| formula | space group | case | method | remark | result | experiment |
|---|---|---|---|---|---|---|
| orthorhombic yttrium silver germanide Y2AgGe | Amm2 | - | r2SCAN-L | doubtful: it includes the strain energy of another functional's geometry | enthalpy of formation -0.61 eV/atom | - |
| tetragonal molybdenum iridium silicide Mo2IrSi3 | P4/mmm | - | PET-OMat-S (machine-learned potential) | - | cell volume per atom 13.8 Å^3/atom | - |
| Mg2InHf3Ir6 | Immm | - | GGA-PBEsol | - | DOS near EF (about ±0.4 eV) 0.268 states/eV per atom; arithmetic mean of the Voigt and Reuss shear moduli 94.05 GPa; aggregate Young's modulus Y (VRH) 245.2 GPa; highest Gamma-point phonon wavenumber of the calculated cell 317.2 cm-1; E_mix (ref. MgHfIr2 and InHfIr2, both Fm-3m) 17.46 meV/atom; Poisson's ratio (Voigt–Reuss–Hill average) 0.304 | - |
| orthorhombic intermetallic NbPd2 | Cmcm | - | HSE | doubtful: it includes the strain energy of another functional's geometry | enthalpy of formation -0.49 eV/atom | - |
| Li2BaSe2 | P-3m1 | - | RPA@r2SCAN | - | enthalpy of formation -1.79 eV/atom | - |
| trigonal titanium tantalum aluminum carbide TiTaAlC | P-3m1 | - | r²SCAN | - | electron-phonon resistivity at 300 K 17.9 micro-ohm cm | - |
| orthorhombic molybdenum trisulfide (MoS3) | Imma | -2% biaxial strain in the (001) plane | r²SCAN | - | lowest zone-centre optic mode frequency (negative when imaginary) -203.4 cm-1 | - |
| trigonal RbKNaRhH6 | P3m1 | - | DFT-LDA | doubtful: it includes the strain energy of another functional's geometry | enthalpy of formation -0.45 eV/atom | - |
| tetragonal C3Si2 | I41/amd | - | MACE-MPA-0 (machine-learned potential) | - | lowest zone-centre optic mode frequency (negative when imaginary) 109.7 cm-1 | - |
| tetragonal intermetallic SrMgZrPt2 | I-4m2 | on the lattice of SrMgTiPt2 | r²SCAN | - | out-of-plane (c-axis) ρλ product 18.32 10⁻¹⁶ Ω m² | - |
| RbAgI2O6 | Pm | - | r²SCAN | - | calculated band gap 2.88 eV | - |
| AsSeI | P21/m | - | r2SCAN+D3(BJ) | - | crystallographic density Dx 5.103 g/cm^3; mean NN distance 2.644 Å; lattice parameter along the a axis 6.810 Å; unit-cell parameter b 3.912 Å; c-axis length 6.868 Å; conventional unit-cell parameter β 92.81 degrees | - |
| rhombohedral intermetallic BaPdAu2 | R-3m | - | r²SCAN | - | enthalpy of formation -0.58 eV/atom | - |
| half-Heusler ZrNiGe | - | -1.5% biaxial strain in the (001) plane | DFT-LDA | - | E_strain 7.684 meV/atom; avg. in-plane stress (+ = tension) -5.044 GPa | - |
| BaCaSb | I4/mmm | - | HISS+SOC | - | cell volume per atom 38.1 Å^3/atom | - |
| CsCl-type RhIn | Pm-3m | +0.8% biaxial strain in the (110) plane | HSE | - | cell volume per atom 16.5 Å^3/atom | unstrained RhIn (Pm-3m): volume = 16.32 Å³/atom (diffraction) |
| tetragonal Al2AsSb | I-42d | -1.2% biaxial strain in the (001) plane | GGA-PBEsol | without LO-TO splitting | maximum zone-center phonon frequency (no LO-TO splitting) 365 cm-1 | - |
| Ni3PtN | Pm-3m | - | r²SCAN | - | calculated band gap 0.00 eV | - |
| half-Heusler LiAlSn | F-43m | - | PET-MAD-S 1.6 (machine-learned potential) | - | bulk modulus K 50 GPa | - |
| rhombohedral cadmium iridium fluoride CdIrF6 | R-3 | - | HSE | - | cell volume per atom 15.2 Å^3/atom | - |
| trigonal Rb4Se3S | P3m1 | - | rev-vdW-DF2 | - | cell volume per atom 37.1 Å^3/atom | - |
| rhombohedral scandium potassium telluride ScKTe2 | R3m | - | SevenNet-0 (machine-learned potential) | - | C44 0.85 GPa; Poisson's ratio (Voigt–Reuss–Hill average) 0.402 | - |
| rhombohedral Cd4S3Te | R3m | - | DFT-LDA | - | cell volume per atom 26.3 Å^3/atom | - |
| monoclinic Ag2Tl2S3Se | C2 | - | r²SCAN | - | lowest zone-centre optic mode frequency (negative when imaginary) 25.64 cm-1 | - |
| tetragonal intermetallic Al2Ir | P4/mmm | - | GGA-PBEsol | - | transverse sound velocity vt of the polycrystalline aggregate 3.056 km/s; elastic Debye temperature θD 395.7 K | - |
| tetragonal intermetallic AlPd2 | I4/mmm | on the lattice of AlAu2 | EAM (force field) | without LO-TO splitting | maximum zone-center phonon frequency (no LO-TO splitting) 225 cm-1 | - |
| B3 magnesium telluride | - | -3% biaxial strain in the (111) plane | r²SCAN | - | cell volume per atom 32.5 Å^3/atom | unstrained MgTe (P63mc): volume = 32.42 Å³/atom (diffraction) |
| orthorhombic manganese iron nickel germanide MnFe3Ni2Ge2 | Fmmm | - | PET-OMat-S (machine-learned potential) | - | cell volume per atom 12.0 Å^3/atom | - |
| orthorhombic silver chromite (AgCrO2) | Cmcm | - | MACE-MPA-0 (machine-learned potential) | - | cell volume per atom 12.7 Å^3/atom | AgCrO2 (R-3m): volume = 11.90 Å³/atom (diffraction) |
| Ag2PbO2 | C2/c | +1.2% biaxial strain in the (010) plane | r²SCAN | - | cell volume per atom 17.8 Å^3/atom | unstrained Ag2PbO2 (C2/c): volume = 17.34 Å³/atom (diffraction) |
| trigonal GePb2Te3 | P-3m1 | at 6 GPa | CAM-B3LYP | without LO-TO splitting | maximum zone-center phonon frequency (no LO-TO splitting) 163 cm-1 | - |
| tetragonal intermetallic Ir3Ga2Al | P4/mmm | -0.75% biaxial strain in the (001) plane | DFT-LDA | doubtful: the average over energy may be far from the value at the Fermi level itself, and can even change the other way | DOS near EF (about ±0.2 eV) 0.354 states/eV per atom | - |